Q: What does r2SCAN meta-GGA give for Ag2LiSbS4 (space group No. 82) (-1% strain applied along the [110] axis) (remark: without LO-TO splitting)?
A: The highest zone-center phonon is 364 cm⁻¹.

Task: estimate the SevenNet-l3i5 (machine-learned potential) result for the barium copper gold oxide Ba2CuAuO4 (space group No. 12) (remark: without LO-TO splitting).
Answer: highest zone-center phonon 547 cm⁻¹

Q: What does MACE-MPA-0 (machine-learned potential) give for zinc cyanamide (ZnCN2) (space group No. 122) (P = 4 GPa) (remark: without LO-TO splitting)?
A: The highest zone-center phonon is 2143 cm⁻¹.

Q: What does GGA-PBEsol give for Mg3Ca intermetallic (space group No. 221) (remark: without LO-TO splitting)?
A: The highest zone-center phonon is 225 cm⁻¹.

Q: What does PET-OMat-S (machine-learned potential) give for PbSrSO6 (space group No. 149) (remark: without LO-TO splitting)?
A: The highest zone-center phonon is 664 cm⁻¹.

Task: estimate the SevenNet-0 (machine-learned potential) result for Al2In3P2Sb3 (space group No. 160) (under biaxial strain of +3% in the (0001) plane, other dimensions fixed) (remark: without LO-TO splitting).
Answer: highest zone-center phonon 402 cm⁻¹

Task: estimate the GGA-PBEsol result for BaAuIn5 intermetallic (space group No. 123) (remark: without LO-TO splitting).
Answer: highest zone-center phonon 145 cm⁻¹

Task: estimate the GGA-PBEsol result for Bi5SbWO12 (space group P1) (+3% biaxial strain in the (010) plane) (remark: without LO-TO splitting).
Answer: highest zone-center phonon 804 cm⁻¹

Q: What does GGA-PBEsol give for RuRh3Al4 intermetallic (space group No. 123) (remark: without LO-TO splitting)?
A: The highest zone-center phonon is 411 cm⁻¹.

Task: estimate the r2SCAN meta-GGA result for Zn3Mg3GeO8 (space group No. 12) (remark: without LO-TO splitting).
Answer: highest zone-center phonon 619 cm⁻¹

Q: What does GGA-PBEsol give for TlGeSbI6 (space group No. 149) (remark: without LO-TO splitting)?
A: The highest zone-center phonon is 155 cm⁻¹.

Q: What does optB88-vdW give for CuAg2In (space group I4/mmm) (remark: without LO-TO splitting)?
A: The highest zone-center phonon is 151 cm⁻¹.

Task: estimate the GGA-PBEsol result for ordered AgBr0.2I0.8 (space group No. 139) (under biaxial strain of +2% in the (110) plane, other dimensions fixed) (remark: without LO-TO splitting).
Answer: highest zone-center phonon 110 cm⁻¹

Task: estimate the r2SCAN meta-GGA result for the barium lanthanum ruthenium oxide Ba2LaRuO6 (space group No. 2) (P = 16 GPa) (remark: not the ground state; without LO-TO splitting).
Answer: highest zone-center phonon 828 cm⁻¹

Q: What does r2SCAN meta-GGA give for Na2Fe2OTe2 (space group I4/mmm) (on the lattice of Na2Fe2OSe2) (remark: without LO-TO splitting)?
A: The highest zone-center phonon is 441 cm⁻¹.

Task: estimate the HSE06 hybrid DFT result for the barium strontium hafnium oxide Ba2SrHf2O7 (space group No. 139) (remark: without LO-TO splitting).
Answer: highest zone-center phonon 743 cm⁻¹

Task: estimate the PET-OMAD-S (machine-learned potential) result for B19 VPt (space group Pmma) (+1.5% uniaxial strain along [001]) (remark: without LO-TO splitting).
Answer: highest zone-center phonon 255 cm⁻¹

Task: estimate the PET-OMAD-S (machine-learned potential) result for AlIn4P4As (space group No. 44) (remark: without LO-TO splitting).
Answer: highest zone-center phonon 387 cm⁻¹

Q: What does PET-OMAD-S (machine-learned potential) give for the indium gallium nitride In5Ga2N7 (space group No. 160) (remark: without LO-TO splitting)?
A: The highest zone-center phonon is 652 cm⁻¹.

Q: What does GGA-PBEsol give for PtAg5 (space group P-6m2) (remark: without LO-TO splitting)?
A: The highest zone-center phonon is 181 cm⁻¹.

Q: What does r2SCAN meta-GGA give for Hg2Zn2SeS3 (space group No. 1) (lattice fixed to that of Zn2Cd2SeS3) (remark: without LO-TO splitting)?
A: The highest zone-center phonon is 330 cm⁻¹.

Q: What does GGA-PBEsol give for CuGeAsTe (space group No. 160) (lattice fixed to that of CuSiAsTe) (remark: without LO-TO splitting)?
A: The highest zone-center phonon is 261 cm⁻¹.

Q: What does r2SCAN meta-GGA give for the sodium bismuth tantalum oxide NaBi2TaO6 (space group No. 146) (ε_biax = +3% in the (10-10) plane) (remark: without LO-TO splitting)?
A: The highest zone-center phonon is 729 cm⁻¹.

Q: What does GGA-PBEsol give for the lanthanum zirconium bismuth oxide LaZrBiO6 (space group No. 149) (remark: without LO-TO splitting)?
A: The highest zone-center phonon is 615 cm⁻¹.

Q: What does rVV10 give for chlorine azide (N3Cl) (space group No. 36) (P = 4 GPa) (remark: without LO-TO splitting)?
A: The highest zone-center phonon is 2090 cm⁻¹.

Task: estimate the PET-OMat-S (machine-learned potential) result for Hf4GeSi (space group I422) (remark: without LO-TO splitting).
Answer: highest zone-center phonon 319 cm⁻¹

Q: What does r2SCAN+D4 give for Al2Ga4P3As3 (space group No. 115) (remark: without LO-TO splitting)?
A: The highest zone-center phonon is 446 cm⁻¹.

Task: estimate the PET-MAD-S 1.6 (machine-learned potential) result for TlCu3O2 (space group P2) (remark: without LO-TO splitting).
Answer: highest zone-center phonon 725 cm⁻¹

Task: estimate the rigid-ion Morse (force field) result for perovskite gadolinium scandate (-3% strain applied along the [001] axis) (remark: without LO-TO splitting).
Answer: highest zone-center phonon 747 cm⁻¹
Experimentally, unstrained GdScO3 (Pnma) has a highest zone-centre phonon of 669 cm⁻¹ (single crystal, polarized Raman scattering at room temperature).

Q: What does HSE06 hybrid DFT give for Sn2Mg2P3As (space group No. 5) (ε_biax = +0.75% in the (001) plane) (remark: without LO-TO splitting)?
A: The highest zone-center phonon is 356 cm⁻¹.

Q: What does r2SCAN meta-GGA give for SnGe4C (space group Imm2) (at 3 GPa) (remark: without LO-TO splitting)?
A: The highest zone-center phonon is 530 cm⁻¹.

Q: What does PBE0-1/3+SOC give for BiTeF (space group No. 186) (ε_biax = +2% in the (0001) plane) (remark: without LO-TO splitting)?
A: The highest zone-center phonon is 208 cm⁻¹.